Simulation summary

α-cristobalite O$_{2}$Si (P4$_{1}$2$_{1}$2, No. 92), -1.5% axial strain in the [001] direction by SevenNet-0 (machine-learned potential) => average volume per atom 15.1 Å³ per atom; vs measured: unstrained O2Si (P41212): volume = 14.35 Å³/atom (diffraction)
orthorhombic ordered NiGe$_{0.5}$Si$_{0.5}$ (Pmm2, No. 25), +1% axial strain in the [100] direction by PBEsol => density of states within about 0.2 eV of the Fermi energy 0.321 states/eV per atom, Fermi-surface average of v$_{F}$ 5.797 10⁵ m/s
tetragonal BaNb$_{2}$O$_{6}$Pb (P4/mmm, No. 123) by PBEsol => softest optical mode frequency at q = 0 (negative if unstable) -35.72 cm⁻¹
trigonal Mo$_{4}$N$_{6}$WZr (P3m1, No. 156), +1.5% axial strain in the [1$\bar{1}$00] direction by r2SCAN => cell length a 2.915 angstrom, c 17.20 angstrom, volumetric mass density 9.842 g/cc, nearest-neighbor distance averaged over all atoms 2.179 angstrom, minimum first-shell distance around N 2.158 angstrom, maximum first-shell bond length around nitrogen 2.305 angstrom
rhombohedral As$_{2}$In$_{4}$NP (R3m, No. 160) by r2SCAN => density of states within about 0.2 eV of the Fermi energy 0.072 states/eV per atom
trigonal ordered In$_{0.75}$Ga$_{0.25}$Se (P3m1, No. 156) by PET-OMat-S+D3(BJ) (machine-learned potential) => E$_{f}$ -0.49 eV per atom
tetragonal Co$_{5}$Fe$_{4}$O$_{16}$Zn$_{3}$ (P$\bar{4}$m2, No. 115) by r2SCAN => maximum spin magnetic moment on a single atom 4.120 μ_B
orthorhombic ordered Hg$_{0.5}$Zn$_{0.5}$O (Cmmm, No. 65), uniaxial [100] strain of +3.6%, laterally clamped by PBE => nearest-neighbor distance averaged over all atoms 2.083 angstrom, minimum first-shell distance around Zn 2.008 angstrom, maximum first-shell bond length around zinc 2.034 angstrom